DFT results

At the HSE06 level, HfTiAg2 [No. 99] (remark: without LO-TO splitting) shows a highest Γ-point phonon frequency of 254 cm-1.
At the HSE06 level, MgAl2SnO6 [R3] (+0.5% biaxial strain in the (0001) plane) shows a computed E_g^dir of 5.156 eV.
At the PBEsol level, InGaSe3 [Cc] shows an E_f of -0.5 eV/atom.
At the HSE06 level, Sc4SnC2Se [No. 187] shows a near-Fermi-level density of states (DOS, window half-width ≈ 0.2 eV) of 0.172 states/eV per atom.
According to HSE06, SnGe5C2 [No. 35] (at p = 4 GPa) has a near-Fermi-level density of states (DOS, window half-width ≈ 0.2 eV) of 0.056 states/eV per atom.
According to PET-OMat-S (machine-learned potential), TiNb2CN2 [No. 38] has a G_H of 165.9 GPa, a Hill Young's modulus E_H of 411.7 GPa, a Voigt-Reuss-Hill Poisson ratio ν_VRH of 0.241, a speed of sound (longitudinal, polycrystalline) of 8.364 km s⁻¹, a transverse acoustic velocity v_T in polycrystalline form of 4.886 km s⁻¹ and an elastic-constant Debye temperature T_D of 727.6 K.
According to r2SCAN, WC-type ruthenium monoboride (under biaxial strain of -2% in the (10-10) plane) has a computed band gap of 0.0 eV.
At the r2SCAN level, Ra3Sr3SO5 [No. 8] shows an average distance between S and its 6 nearest neighbours of 3.078 Å and an average distance between O and its 6 nearest neighbours of 2.800 Å.
At the r2SCAN level, La2Ru4ZnGe3 [No. 115] shows a volume of 19 Å³/atom.
At the r2SCAN level, CsYSnCl6 [No. 149] (-2.25% (0001) biaxial strain, out-of-plane dimension fixed) shows a strain energy per atom of 5.294 meV per atom and a mean in-plane stress σ_∥ (positive = tensile) of -1.041 GPa.
At the TM level, TiHfCN [No. 25] shows a volume of 11 Å³/atom.
At the SevenNet-l3i5 (machine-learned potential) level, zirconium orthogermanate [No. 119] shows a frequency of the lowest Γ-point optical mode (negative values denote imaginary frequencies) of 122.1 cm-1.
According to r2SCAN, Nb3Ru4Mo [P4/mmm] has a near-Fermi-level density of states (DOS, window half-width ≈ 0.2 eV) of 1.247 states/eV per atom.
At the HSE12s level, IrNiSn4 [No. 166] shows a volume of 20 Å³/atom.
According to vdW-DF3-opt1, Ba4ZnCd [No. 65] has an E_f of -0.2 eV/atom.
According to PBEsol, LuSc3GaN5 [No. 160] has a K_0 of 208 GPa.
According to PET-OMat-S (machine-learned potential), MoCo2B2 [No. 139] has a K_0 of 280 GPa.
At the SevenNet-l3i5 (machine-learned potential) level, LaZnAuAg [No. 160] shows a K_0 of 71 GPa.
At the GAM level, In2AlGaAs2Sb2 [No. 6] shows a volume of 31 Å³/atom.
At the rSCAN level, LiTiRhSi [F-43m] shows a computed E_g^dir of 1.799 eV.
According to DD-r2SCANH, CsK3H4 [No. 139] (at p = 3 GPa) has a computed band gap of 5.0 eV.
At the r2SCAN level, half-Heusler TiCoAs [No. 216] (at p = 16 GPa) shows a volume of 13 Å³/atom.
According to PBEsol, CuAu-ordered copper indium disulfide [No. 115] (under biaxial strain of +3% in the (100) plane) (remark: without LO-TO splitting) has a highest Γ-point phonon frequency of 290 cm-1. As measured, unstrained CuInS2 (I-42d) has a highest zone-centre phonon of 328 cm⁻¹ (infrared spectroscopy).
At the PBEsol level, Ca3MgCuAg [No. 139] shows a near-Fermi-level density of states (DOS, window half-width ≈ 0.4 eV) of 0.725 states/eV per atom, a G_H of 16.15 GPa, a Hill Young's modulus E_H of 41.88 GPa, a max. Γ phonon freq. (computed cell) of 204.2 cm-1, a formation energy referenced to the P4/mmm phases of Ca3MgAg2 and Ca3MgCu2 of 7.137 meV per atom and a Voigt-Reuss-Hill Poisson ratio ν_VRH of 0.297.